DFT results

Task: estimate the DFT-LDA result for Zr₂SSe₂Te [No. 6] (uniaxially strained by +2.4% along [001], zero transverse strain).
Answer: density of states within about 0.2 eV of the Fermi level 0.160 states/eV per atom, energy relative to the unstrained cell 4.706 meV/atom and uniaxial stress, positive in tension 2.539 GPa

Q: What does MS-PBEl give for ReWSe2Te2 [P3m1]?
A: The density of states within about 0.2 eV of the Fermi level is 0.524 states/eV per atom, the spin polarisation near the Fermi level is 34.42 % and the largest spin moment on one atom is 0.601 μB.

Task: estimate the HSE06 hybrid DFT result for RuTi3CN [Amm2] (on the lattice of HfTi3CN).
Answer: density of states within about 0.2 eV of the Fermi level 0.407 states/eV per atom

Task: estimate the r2SCAN meta-GGA result for PbLu [No. 63].
Answer: density of states within about 0.2 eV of the Fermi level 0.491 states/eV per atom and mean Fermi velocity 5.614 10⁵ m/s

Q: What does DFT (PBEsol) give for SnSi₂ [No. 74] (at 1 GPa)?
A: The density of states within about 0.2 eV of the Fermi level is 0.149 states/eV per atom.

Task: estimate the OFR2 result for CdTi₄C₂P [No. 187].
Answer: density of states within about 0.2 eV of the Fermi level 0.589 states/eV per atom

Q: What does SCAN give for Zn₄NiY [No. 187]?
A: The density of states within about 0.2 eV of the Fermi level is 0.526 states/eV per atom.

Task: estimate the DFT-LDA result for TaNbW2C2 [P3m1].
Answer: density of states within about 0.2 eV of the Fermi level 0.343 states/eV per atom

Task: estimate the OFR2 result for WAs₂ (tungsten diarsenide) [No. 12] ([010] axis strained uniaxially by +3%).
Answer: density of states within about 0.2 eV of the Fermi level 0.434 states/eV per atom, energy relative to the unstrained cell 8.003 meV/atom and uniaxial stress, positive in tension 4.788 GPa

Task: estimate the optB86b-vdW result for W (wolfram) ([111] axis strained uniaxially by -0.5%).
Answer: density of states within about 0.2 eV of the Fermi level 0.460 states/eV per atom, mean Fermi velocity 8.206 10⁵ m/s, Drude plasma energy (mean over directions) 7.744 eV, Drude plasma energy (in the basal plane) 7.719 eV, Drude plasma energy (along c) 7.794 eV and resistivity times mean free path, ρλ (mean over directions) 8.132 10⁻¹⁶ Ω m²
As measured, W (Im-3m) has a product of resistivity and mean free path of 10.1 10⁻¹⁶ Ω m² (film, by Fuchs' model, Fuchs-Sondheimer fit of resistivity against thickness). As measured, unstrained W (Im-3m) has a plasma energy of 7 eV (infrared surface-wave interferometry).

Q: What does WC give for Pt₃V₂ [No. 139]?
A: The density of states within about 0.2 eV of the Fermi level is 0.709 states/eV per atom.

Task: estimate the DFT (PBEsol) result for Ta4InC2P [P-6m2].
Answer: density of states within about 0.2 eV of the Fermi level 0.378 states/eV per atom, shear modulus (Hill average) 119.9 GPa, Young's modulus (Hill average) 301.9 GPa, elastic constant C11 343.5 GPa, elastic constant C12 91.79 GPa and elastic constant C13 170.7 GPa

Q: What does optB86b-vdW give for Ir (iridium)?
A: The density of states within about 0.2 eV of the Fermi level is 0.965 states/eV per atom, the mean Fermi velocity is 7.568 10⁵ m/s, the Drude plasma energy (mean over directions) is 10.48 eV and the resistivity times mean free path, ρλ (mean over directions) is 3.719 10⁻¹⁶ Ω m².
As measured, Ir (Fm-3m) has a product of resistivity and mean free path of 3.8 10⁻¹⁶ Ω m² (film, 295 K, by Fuchs' model, Fuchs-Sondheimer fit of resistivity against thickness).

Task: estimate the DFT-LDA result for MgMn2P2 [P-3m1].
Answer: density of states within about 0.2 eV of the Fermi level 0.661 states/eV per atom, spin polarisation near the Fermi level -39.24 % and largest spin moment on one atom 1.213 μB

Task: estimate the mBEEF result for Mn₄TiSc [No. 216] (-2% isotropic strain within the (111) plane) (remark: doubtful).
Answer: density of states within about 0.2 eV of the Fermi level 0.778 states/eV per atom, spin polarisation near the Fermi level 34.84 % and largest spin moment on one atom 2.018 μB

Task: estimate the DFT (PBEsol) result for Ru₂Nb [No. 139].
Answer: density of states within about 0.2 eV of the Fermi level 0.852 states/eV per atom, mean Fermi velocity 4.206 10⁵ m/s, shear modulus (Hill average) 74.60 GPa, Young's modulus (Hill average) 204.7 GPa, elastic constant C11 502.0 GPa and elastic constant C12 118.2 GPa